{"formula": "ZrO2", "sg": "Pca2_1", "case": "-3.6% isotropic strain within the (100) plane", "xc": "PET-OMat-S (machine-learned potential)", "energy relative to the unstrained cell [meV/atom]": 36.11, "mean in-plane stress, positive in tension [GPa]": -13.06}
{"formula": "anatase TiO2", "sg": "I41/amd", "xc": "GGA-PBE", "energy relative to the Pbca structure [meV/atom]": -14.96}
{"formula": "MoTaSe4", "case": "2D sheet", "xc": "GGA-PBE", "work function [eV]": 5.43}
{"formula": "ordered Ta0.5Nb0.5C", "sg": "P3m1", "case": "fixed TaNbN2 cell", "xc": "GGA-PBEsol", "density of states within about 0.2 eV of the Fermi level [states/eV per atom]": 0.672, "mean Fermi velocity [10⁵ m/s]": 4.052}
{"formula": "Al2SbP", "sg": "P-6m2", "xc": "PBE+D3(BJ)", "remark": "doubtful", "formation energy [eV per atom]": 0.36}
{"formula": "In2Ga2SSe3", "sg": "P3m1", "case": "-1% uniaxial strain along [11-20]", "xc": "PBE+D3(BJ)", "lowest optical phonon at the zone centre (negative if imaginary) [cm⁻¹]": 17.84}
{"formula": "TiTaMo4", "sg": "Amm2", "case": "+2.4% uniaxial strain along [001], other dimensions held", "xc": "GGA-PBE", "mean distance to the nearest neighbour [Å]": 2.752, "shortest distance from Ti to its first shell of neighbours [Å]": 2.749, "longest distance from Ti to its first shell of neighbours [Å]": 3.248}
{"formula": "ordered GeTe0.5Se0.5", "case": "2D sheet, uniaxial Δa/a0 = +2%, with a the shortest lattice vector", "xc": "rSCAN", "remark": "doubtful", "electron affinity [eV]": 3.76}
{"formula": "soda niter (NaNO3)", "xc": "r²SCAN", "mean electron effective mass [electron masses]": 2.60}
{"formula": "ordered Ba0.5Ca0.5O", "sg": "P4/mmm", "xc": "GGA-PBE", "density [g/cm³]": 4.647, "mean distance to the nearest neighbour [Å]": 2.647, "lattice constant a [Å]": 3.760, "lattice constant c [Å]": 5.293, "mean distance from the Ca site to its 6 nearest neighbours [Å]": 2.655}
{"formula": "RhTaTe4", "case": "2D sheet", "xc": "r²SCAN", "remark": "doubtful: it includes the strain energy of another functional's geometry", "formation energy [eV per atom]": -0.45}
{"formula": "VO2", "sg": "I4/m", "case": "pressurized to 15 GPa", "xc": "GGA-PBEsol", "net magnetic moment [μB per atom]": 0.33}
{"formula": "Mg2CdCu3O6", "sg": "R32", "xc": "GGA-PBEsol", "volume [Å³ per atom]": 11.5}
{"formula": "B27 TiSi", "case": "+0.8% axial strain in the [010] direction", "xc": "GGA-PBEsol", "density of states within about 0.2 eV of the Fermi level [states/eV per atom]": 0.296, "energy relative to the unstrained cell [meV/atom]": 0.474, "uniaxial stress, positive in tension [GPa]": 1.739}
{"formula": "Cs6OCl4", "sg": "R-3c", "case": "+2% uniaxial strain along [0001]", "xc": "MACE-MPA-0 (machine-learned potential)", "volume [Å³ per atom]": 41.2, "lab value": "unstrained Cs6OCl4 (R-3c): volume = 38.18 Å³/atom (diffraction)"}
{"formula": "rhombohedral CrI3", "xc": "r2SCAN+rVV10", "largest spin moment on one atom [μB]": 3.067, "lab value": "ordered moment = 3 μB (for Cr, 4 K, neutron powder diffraction)"}